Simulation summary

Task: estimate the r2SCAN-L result for AgCuZnGeTe₄ (I-4) (-0.75% biaxial strain in the (001) plane).
Answer: density of states within about 0.2 eV of the Fermi energy 0.084 states/eV per atom

Task: estimate the DFT (PBEsol) result for PbGe₃ (R-3m) (on the lattice of SnGe3).
Answer: density of states within about 0.2 eV of the Fermi energy 0.128 states/eV per atom

Task: estimate the HSE06 hybrid DFT result for Ga₄NP₃ (Pmm2).
Answer: calculated minimum direct energy gap 0.728 eV

Q: What does PET-OMAD-S (machine-learned potential) give for SrBiAsO₆ (P312) (remark: without LO-TO splitting)?
A: The highest optical phonon frequency at Γ is 630 cm-1.

Task: estimate the PET-MAD-S 1.6 (machine-learned potential) result for ordered Mg₀.₅Zn₀.₅Se (P-4m2) (+0.75% shear strain between [100] and [001]).
Answer: Tr(κ_L)/3 at 300 K 16.73 W/(m·K), κ_lat ⊥ c at 300 K 17.74 W/(m·K), lattice thermal conductivity parallel to c (300 K) 14.73 W/(m·K) and direction-averaged lattice contribution to the thermal conductivity at 300 K with every element isotopically pure 17.98 W/(m·K)

Q: What does DFT (PBEsol) give for ZnTl₂SnP₄ (I-42m)?
A: The G_H is 32.23 GPa, the Young's modulus E in the Hill approximation is 82.64 GPa, the elastic stiffness constant C11 is 90.28 GPa, the elastic stiffness constant C12 is 49.53 GPa, the elastic stiffness constant C13 is 49.21 GPa and the elastic stiffness constant C33 is 91.60 GPa.

Measurements on MgTi2O5 (Cmcm) find a formation enthalpy of -2509 kJ/mol (298 K, NIST-JANAF thermochemical tables).
Q: What does BEEF-vdW give for MgTi2O5 (Pmmn)?
A: The formation energy from the elements is -2.9 eV atom⁻¹.

Task: estimate the HSE06 hybrid DFT result for LaSb₂O₄Br (P4/mmm).
Answer: formation energy from the elements -1.9 eV atom⁻¹

Task: estimate the DFT (PBEsol) result for ordered Si₂.₅Ge₁.₅C (R3m).
Answer: elastic stiffness constant C33 260.3 GPa, elastic stiffness constant C44 54.44 GPa, ν_H 0.276, Vickers hardness predicted by an empirical model 7.512 GPa, longitudinal sound velocity v_l (polycrystalline) 6.438 km s⁻¹ and polycrystalline shear wave velocity 3.579 km s⁻¹

Q: What does DFT (PBEsol) give for CsAlS₂ (C2/c)?
A: The hole effective mass m_h* harmonically averaged over directions is 1.826 m_e, the G_H is 8.49 GPa, the Young's modulus E in the Hill approximation is 21.78 GPa, the frequency of the highest optical mode at Γ in the computed cell is 517.6 cm-1, the ν_H is 0.283 and the longitudinal sound velocity v_l (polycrystalline) is 3.009 km s⁻¹.

Q: What does DFT-LDA give for Cu₂CrBr₆ (R-3) (on the lattice of Cu2MoBr6)?
A: The total magnetic moment per atom is 0.2 μ_B/atom.

Task: estimate the MACE-MPA-0+D3(BJ) (machine-learned potential) result for MgS₂ (Pa-3).
Answer: formation energy from the elements -1.1 eV atom⁻¹

Q: What does DFT (PBEsol) give for InAlS2 (C2/c) (on the lattice of InAlSe2)?
A: The average nearest-neighbour interatomic distance is 2.461 angstrom and the average distance from the S site to its 2 nearest neighbors is 2.295 angstrom.

Q: What does PET-OMAD-S (machine-learned potential) give for Mg3Zn4S5Se2 (R3m)?
A: The bulk modulus B_0 is 62 GPa.

Task: estimate the DFT-LDA result for Cs2AgSb (Cmcm).
Answer: calculated band gap 1.0 eV

Task: estimate the PBEsol+U result for Co₂SbAsS₂ (P2₁).
Answer: calculated band gap 0.6 eV

Q: What does r2SCANh give for CdHg₃S₂Te₂ (Amm2)?
A: The cell volume per atom is 30 Å^3/atom.

Task: estimate the MACE-MPA-0 (machine-learned potential) result for K₄Ba₄As₃P (P-43m).
Answer: bulk modulus B_0 23 GPa

Q: What does MEAM (force field) give for MnNi5 (Cmmm) (+2.25% shear strain between [100] and [010])?
A: The lowest optical phonon frequency at Γ (imaginary shown as negative) is 179.9 cm-1.

Q: What does PET-OMAD-S+D3(BJ) (machine-learned potential) give for WSeCl₄ (P-1)?
A: The cell volume per atom is 24 Å^3/atom.

Task: estimate the r2SCAN meta-GGA result for La₃YPSbBi₂ (Pm).
Answer: cell volume per atom 33 Å^3/atom

Q: What does DFT (PBEsol) give for scheelite-type LuVO4 (I41/a) (+4.5% shear strain between [100] and [001])?
A: The energy difference ΔE with respect to the unstrained lattice is 4.139 meV/atom and the shear component of the stress tensor is 2.618 GPa.

As measured, unstrained Cs3Bi2Br9 (P-3m1) has an optical gap of 2.84 eV (spectroscopic ellipsometry).
Q: What does r2SCAN meta-GGA give for cesium bismuth bromide perovskite (-3% biaxial strain in the (0001) plane)?
A: The calculated band gap is 2.9 eV.

Q: What does OFR2 give for WNi4 (I4/m)?
A: The calculated band gap is 0.0 eV.

Task: estimate the mBEEF result for Pt₂NiAl₃ (R3m).
Answer: density of states within about 0.2 eV of the Fermi energy 0.462 states/eV per atom

Task: estimate the PET-MAD-S 1.6 (machine-learned potential) result for stannite-type CuZn₂InS₄ (+2.4% uniaxial strain along [110], other dimensions held).
Answer: energy difference ΔE with respect to the unstrained lattice 4.138 meV/atom and uniaxial stress (tension positive) 2.667 GPa

Q: What does HSE12 give for 1T-NbTe2 (P-3m1) (+2.25% uniaxial strain along [11-20], other dimensions held)?
A: The density of states within about 0.2 eV of the Fermi energy is 0.507 states/eV per atom and the ⟨v_F⟩ is 5.662 10⁵ m/s.

Q: What does rVV10 give for CN2OS2 (P212121) (at 4 GPa)?
A: The lowest optical phonon frequency at Γ (imaginary shown as negative) is 66.61 cm-1.

Q: What does BLYP give for BaGaSiF (P4/nmm) (on the lattice of BaAlSiF) (remark: doubtful)?
A: The density of states within about 0.2 eV of the Fermi energy is 0.121 states/eV per atom.

Experimentally, KTaO3 (Pm-3m) has a highest zone-centre phonon of 543 cm⁻¹ (powder, 300 K, infrared reflectivity).
Task: estimate the DFT (PBEsol) result for cubic potassium tantalate (remark: without LO-TO splitting).
Answer: highest optical phonon frequency at Γ 528 cm-1

Task: estimate the DFT (PBEsol) result for SrPb3Ga4O10 (P1).
Answer: calculated band gap 1.3 eV

Task: estimate the HSE06+D3(BJ) result for ZnSbSe₂S (P-1).
Answer: formation energy from the elements -0.3 eV atom⁻¹